Calculated properties

- SnSSe (C2/m), -1% uniaxial strain along [010]: r2SCAN+rVV10 (remark: doubtful) directionally averaged hole effective mass (harmonic mean) 0.398 m_e
- LiLu4AlSe8 (F-43m): DFT-PBEsol lattice parameter along the a axis 11.23 Å, mass density 6.409 g cm⁻³, mean nearest-neighbour (NN) spacing 2.543 Å
- K2HgO2 (I4/mmm), (110)-plane biaxial strain: -1%: HSE06@PBE calculated bandgap energy 3.55 eV
- Pd2Ga (P-62m): DFT-PBE calculated bandgap energy 0.00 eV
- RbAlPBr (Cc), +0.5% biaxial strain in the (100) plane: DFT-PBEsol volume per atom 31.3 Å³/atom
- Pb7Bi4Se13 (C2/m), uniaxial strain ε = +1% along [100]: DFT-PBE calculated bandgap energy 0.49 eV [experiment: unstrained Pb7Bi4Se13 (monoclinic, C2/m): band gap = 0.29 eV]
- Co2RuAl (Fm-3m), lattice parameters set to Co2FeAl values: PW91 magnetization M 0.94 μB/atom
- CuGaBS4 (I-4): PBEsol+D3 DOS within ~0.2 eV of EF 0.493 states/eV per atom
- BaTl2 (P6/mmm): DFT-r2SCAN volume per atom 35.0 Å³/atom
- Ni4SiGeO8 (F-43m), -4.5% (001) biaxial strain, out-of-plane dimension fixed: DFT-PBE mean nearest-neighbour (NN) spacing 1.780 Å, shortest O nearest-neighbour distance 1.642 Å, longest center-to-vertex distance in the O coordination polyhedron 1.762 Å
- NiRhAl2 (P4/mmm): SevenNet-0 (machine-learned potential) lowest zone-center optical phonon frequency (negative if imaginary) 116.6 cm^-1
- ScInN2 (P3m1): PET-OMat-S (machine-learned potential) formation energy from the elements -0.83 eV atom⁻¹
- SnGeSi5C5 (Cm), (001)-plane biaxial strain: -1%: DFT-r2SCAN DOS within ~0.4 eV of EF 0.134 states/eV per atom, E(ε) − E(0) 2.101 meV/atom, mean biaxial stress (tension positive) -2.030 GPa
- Ta2W2CN3 (P3m1): DFT-PBE formation energy from the elements -0.44 eV atom⁻¹
- Ti4C3N (R-3m), -2.25% (0001) biaxial strain, out-of-plane dimension fixed: GFN1-xTB (tight binding) E(ε) − E(0) 19.18 meV/atom, mean biaxial stress (tension positive) -15.23 GPa
- GaB2N2P (P3m1), at 15 GPa: DFT-PBEsol volume per atom 9.2 Å³/atom
- Sr3CaFe4O8 (Pmmm): PBE+U formation energy from the elements -2.29 eV atom⁻¹
- Cd4SeTe3 (P4/mmm): DFT-PBE volume per atom 27.8 Å³/atom
- BaInAs (P3m1): DFT-PBEsol calculated bandgap energy 0.49 eV
- cubic barium titanium oxide (Pm-3m), (110)-plane biaxial strain: +3%: CHGNet 0.3.0 (machine-learned potential) E(ε) − E(0) 21.54 meV/atom, mean biaxial stress (tension positive) 8.483 GPa
- Ge2Ga2Te5 (P-3m1), (0001)-plane biaxial strain: +0.8%: rev-vdW-DF2 lattice strain perpendicular to the (0001) planes -0.909 %
- zirconium(IV) telluride (P63/mmc): PBE+D3(BJ) (remark: doubtful) DOS within ~0.2 eV of EF 0.334 states/eV per atom
- LiNbO3-type InFeO3 (R3c), -1% biaxial strain in the (11-20) plane: SevenNet-l3i5 (machine-learned potential) (remark: not the ground state) E(ε) − E(0) 1.747 meV/atom, mean biaxial stress (tension positive) -2.400 GPa
- NbMo2N3 (P-3m1): DFT-r2SCAN DOS within ~0.4 eV of EF 0.429 states/eV per atom
- BaSrTiNbO6 (F-43m): DFT-PBEsol (remark: without LO-TO splitting) highest Γ-point phonon frequency 759 cm^-1
- Pb3SeTe2 (P-6m2): DFT-PBEsol C33 83.65 GPa, C44 31.42 GPa
- Ga2Se2Te (R-3m): PBE+D3(BJ) formation energy from the elements -0.36 eV atom⁻¹
- Zr3Ge3N8 (R3): DFT-PBE (remark: doubtful: the cell is unstable against strain in DFT) C11 116.3 GPa, C12 118.1 GPa, C13 133.3 GPa, C33 228.4 GPa, C44 37.07 GPa
- gallium(III) phosphide, uniaxial strain ε = +1% along [110]: DFT-r2SCAN directionally averaged hole effective mass (harmonic mean) 0.234 m_e, E(ε) − E(0) 0.856 meV/atom, σ (uniaxial, tension positive) 1.451 GPa [experiment: unstrained GaP (sphalerite, F-43m): hole mass = 0.67 m_e]
- lead zirconium oxide (Pnma), uniaxial strain ε = +1% along [010]: PET-OMat-S+D3(BJ) (machine-learned potential) volume per atom 14.2 Å³/atom [experiment: unstrained PbZrO3 (Pbam): volume = 14.25 Å³/atom (300 K, diffraction)]
- aluminium tantalate (Cmmm), [100]–[001] shear strain: +3.6%: WC E(ε) − E(0) 4.831 meV/atom, tangential stress 4.163 GPa
- Li2SnN2 (P-3m1), uniaxial strain ε = +0.5% along [0001]: PBE+D3 E(ε) − E(0) 0.144 meV/atom, σ (uniaxial, tension positive) 0.871 GPa